{"formula": "SrZnNiO₃ (strontium zinc nickel oxide)", "sg": "C2/m, #12", "xc": "r2SCAN+U", "calculated band gap [eV]": 2.26}
{"formula": "RuAu₃P₃ (ruthenium gold phosphide)", "sg": "P1, #1", "xc": "r2SCAN+rVV10", "calculated band gap [eV]": 0.00}
{"formula": "Mg₃SbN", "sg": "P3̄m1, #164", "xc": "HSE06", "calculated band gap [eV]": 1.20, "measured": "Mg3SbN (Pm-3m): smallest direct gap = 1.3 eV (film, 295 K, optical absorption onset)"}
{"formula": "chalcopyrite MgSnP₂", "xc": "r2SCAN+rVV10", "calculated band gap [eV]": 1.78}
{"formula": "Be₂Al₂O₅ (beryllium aluminum oxide)", "sg": "C2/c, #15", "xc": "HSE06", "calculated band gap [eV]": 8.27}
{"formula": "NbGeAs", "sg": "P4/nmm, #129", "xc": "r2SCAN", "calculated band gap [eV]": 0.00}
{"formula": "BaCu₂S₂ (barium copper sulfide)", "sg": "I4₁/amd, #141", "xc": "HSE06", "calculated band gap [eV]": 2.71, "measured": "BaCu2S2 (phase not stated): band gap = 2.3 eV"}
{"formula": "K₉Sr₂Si₃O₁₂(NO₃)", "sg": "R3, #146", "xc": "HSE06", "calculated band gap [eV]": 2.64}
{"formula": "Cs6MgGe8", "sg": "Fmm2", "xc": "HSE06", "calculated band gap [eV]": 1.86}
{"formula": "Cs₅Ag₅ZnAs₄ (cesium silver zinc arsenide)", "sg": "P2/m, #10", "xc": "HSE06", "calculated band gap [eV]": 2.03}
{"formula": "AlGeO₃", "sg": "P3̄1m, #162", "xc": "HSE06", "calculated band gap [eV]": 5.04}
{"formula": "PNTe", "sg": "Cmcm, #63", "xc": "r2SCAN+rVV10", "calculated band gap [eV]": 0.41}